At the DFT-PBE level, LaTiTaO6 (No. 149) shows a volume of 13.8 Å³/atom.
At the DFT-r2SCAN level, MnSe (manganese(II) selenide) (No. 166) shows a largest spin moment on one atom of 4.347 μB.
According to DFT-PBEsol, GaScN2 (P3m1) has a calculated band gap of 2.02 eV.
At the CHGNet 0.3.0+D3(BJ) (machine-learned potential) level, SiO2 (silicon dioxide) (No. 5) (+1% biaxial strain parallel to (001)) shows a volume of 17.3 Å³/atom. When unstrained SiO2 (P3221) is measured, the volume is 12.55 Å³/atom (diffraction).
According to DFT-r2SCAN, InAgHf2O6 (No. 121) has a volume of 12.6 Å³/atom.
According to DFT-PBEsol, NbAs (niobium arsenide) (No. 109) (-1% biaxial strain parallel to (110)) has a lattice constant a of 3.430 Å, a lattice constant c of 11.48 Å, a density of 8.256 g/cm³, a mean distance to the nearest neighbour of 2.581 Å, a shortest distance from Nb to its first shell of neighbours of 2.581 Å and a longest distance from Nb to its first shell of neighbours of 2.613 Å. When unstrained NbAs (tetragonal, I41md) is measured, a = 3.454, c = 11.684 Å (powder, 300 K, synchrotron XRD) and the density is 7.93 g/cm³.
At the PET-OMat-S (machine-learned potential) level, MgZnSi2N4 (Pc) (-1.2% uniaxial strain along [010]) shows a volume of 10.6 Å³/atom.
According to WC, ZrGeO4 (zirconium germanate) (No. 115) has a volume of 10.7 Å³/atom. In the lab, ZrGeO4 (I41/a) shows a volume of 10.41 Å³/atom (diffraction).
According to HSE06@PBE, In2AlGaO6 (No. 8) (-1.5% biaxial strain parallel to (100)) has a calculated smallest direct gap of 3.961 eV.
According to revPBE, HP3-silicon disulfide has a hole mass (harmonic mean over directions) of 1.504 m_e.
At the PET-OMat-S (machine-learned potential) level, ZrSi5N8 (No. 82) shows a volume of 10.7 Å³/atom.
According to DFT-PBEsol, NiTi2 (No. 225) has an energy of formation of 0.07 eV/atom. Measurements on NiTi2 (Fd-3m) find a formation enthalpy of -80.4 kJ/mol (298 K).